First-principles data

Crystal	Space group	Case	lab value	Method	Remark	Result
Sr8Mg	I4/mmm, #139	-	-	rev-vdW-DF2	doubtful: it includes the strain energy of another functional's geometry	formation energy 0.02 eV/atom
CuAu-ordered CuInS2	-	substitutional Sb impurity at the In site, 6.25% Sb doping	undoped CuInS2 (I-42d): band gap 1.5 eV (optical absorption and thermoreflectance)	hybrid DFT (HSE06)	doubtful: the k-points may have missed a band edge, or a crossing of bands	calculated widest gap near the Fermi level 1.383 eV; calculated gap between filled and empty levels 1.383 eV
Mg3BeCd2Se6	P1	-	-	hybrid DFT (HSE06)	-	volume 25.3 Å³/atom
(100)-oriented CdHgSSe surface	Pmn21, #31	6.3 Å thin film	-	HISS	-	electron affinity 3.96 eV
MgScPd4Sn2	R-3m	-	-	r²SCAN+SOC	-	density of states within about 0.2 eV of the Fermi level 0.413 states/eV per atom
CaZnSb2	C2/m, #12	substitutional Al impurity at the Zn site, 1-in-8 replacement	-	DFT (r2SCAN)	-	lattice constant a 6.142 Å; lattice constant b 6.141 Å; lattice constant c 11.46 Å; mean distance from the doped site to its 8 nearest neighbours 2.931 Å; change in volume per atom 0.630 %
ScZrZn3	-	(010) film, about 13 Å thick (on the ordered crystal's own axes)	-	hybrid DFT (HSE06)	-	density of states within about 0.2 eV of the Fermi level 0.536 states/eV per atom
GaNbO4	I41md, #109	neutral Nb-on-Ga antisite, supercell of 36 atoms	-	hybrid DFT (HSE06)	-	mean outward shift of the defect site's first shell of neighbours 0.030 Å; largest shift of a host atom 0.139 Å